HSE06@PBE run on alpha-lithium gallium oxide (R-3m), (11-20) facet, thickness t = 5.8 Å finished: calculated bandgap energy = 4.2 eV; vs measured: bulk LiGaO2 (Pna21): band gap = 5.2 eV
PBEsol run on Fe-Co-Pd compound Fe2CoPd (P4/mmm), (110) facet, thickness t = 3.8 Å finished: calculated bandgap energy = 0.0 eV
PBE0@PBE run on Cs2PtC2 (cesium platinum carbide) (P-3m1), (11-20) facet, thickness t = 11.5 Å finished: calculated bandgap energy = 2.3 eV
HSE06@PBE run on ordered Ba2Hf0.5Zr0.5PbO6 (I4/mmm) finished: calculated bandgap energy = 1.6 eV
HSE06+D3(BJ) run on In2O3 (P3121), (0001) surface, 9.8 Å film finished: calculated bandgap energy = 1.8 eV; vs measured: bulk In2O3 (Ia-3): band gap = 2.8 eV (indirect)
HSE06 run on Hf4Sr2PbBaO12 (I4/mmm) finished: calculated bandgap energy = 4.7 eV
PBE0@PBE run on InAlPAs (Pm), (010) surface, 6.1 Å film finished: calculated bandgap energy = 1.6 eV
r²SCAN run on LuGaO3 (lutetium gallium oxide) (R3c), (11-20) facet, thickness t = 8.1 Å finished: calculated bandgap energy = 3.1 eV
HSE06@PBE run on ordered Mg0.5Hg0.5Se (R3m), (11-20) facet, thickness t = 10.7 Å finished: calculated bandgap energy = 1.9 eV
HSE06@PBE run on GaTe (gallium(II) telluride) (R3m) finished: calculated bandgap energy = 0.5 eV; vs measured: GaTe (monoclinic, C2/m): band gap = 1.8 eV (direct)
RPBE+D3 run on BiTeCl (bismuth telluride chloride) (P63mc) finished: calculated bandgap energy = 1.3 eV; vs measured: band gap = 0.77 eV (an absorption edge that doping may raise slightly, at 5 K, by infrared transmission, on thin flakes)
GW (G0W0 from PBE) run on ordered Ba0.5Sr0.5TiO3 (Fm-3m) finished: calculated bandgap energy = 3.2 eV; vs measured: Ba0.5Sr0.5TiO3 (alloy, Pm-3m): band gap = 3.46 eV (film, optical absorption edge)
HSE06+D3(BJ) run on chalcopyrite cadmium germanium arsenide (I-42d), (110) facet, thickness t = 8.4 Å finished: calculated bandgap energy = 1.2 eV; vs measured: bulk CdGeAs2 (I-42d): band gap = 0.53 eV
SCC-DFTB (tight binding) run on 3C-elemental silver, (311) facet, thickness t = 12.5 Å finished: calculated bandgap energy = 0.0 eV; vs measured: bulk Ag (Fm-3m): band gap = 0 eV (a metal, no gap)
r²SCAN run on alpha-magnesium hydride (P42/mnm), (001) facet, thickness t = 13.5 Å finished: calculated bandgap energy = 4.0 eV
PBEsol run on ordered LiAgCl1.5Br0.5 (R3m), (11-20) facet, thickness t = 7.6 Å finished: calculated bandgap energy = 2.5 eV
HSE06 run on SnPtTe4 (tin platinum telluride), (110) thin film, thickness ≈ 11 Å, indexed as {100} in the underlying cubic cell, Ti substituted for the outermost Pt finished: calculated bandgap energy = 0.9 eV
HSE06@PBE run on CaMgO4 (P21/c), (001) surface, 5.2 Å film finished: calculated bandgap energy = 5.0 eV
PBE run on HfSiO4 (hafnium orthosilicate) (Cmmm) finished: calculated bandgap energy = 1.8 eV; vs measured: HfSiO4 (amorphous): band gap = 6.0 eV
HSE06 run on CrSiTe3 (chromium silicon telluride) (R-3) (remark: doubtful: the step to a band edge, which was taken from another method's bands, may not hold here) finished: calculated bandgap energy = 0.9 eV; vs measured: band gap = 0.4 eV (layered rhombohedral R-3, single crystal, 300 K, UV-visible absorption)
PBE run on ordered In0.5Al0.5As0.5Sb0.25P0.25 (Pm) finished: calculated bandgap energy = 0.3 eV
WC run on Ag-Cu-Sn compound AgCu2Sn (P21/m), (010) facet, thickness t = 8.9 Å finished: calculated bandgap energy = 0.0 eV
PBE0@PBE run on ordered Cd0.5Zn0.5Te (R3m), (11-20) facet, thickness t = 9.0 Å finished: calculated bandgap energy = 2.9 eV
HSEsol run on NaZnP (P4/nmm), (100) surface, 12.0 Å film finished: calculated bandgap energy = 1.5 eV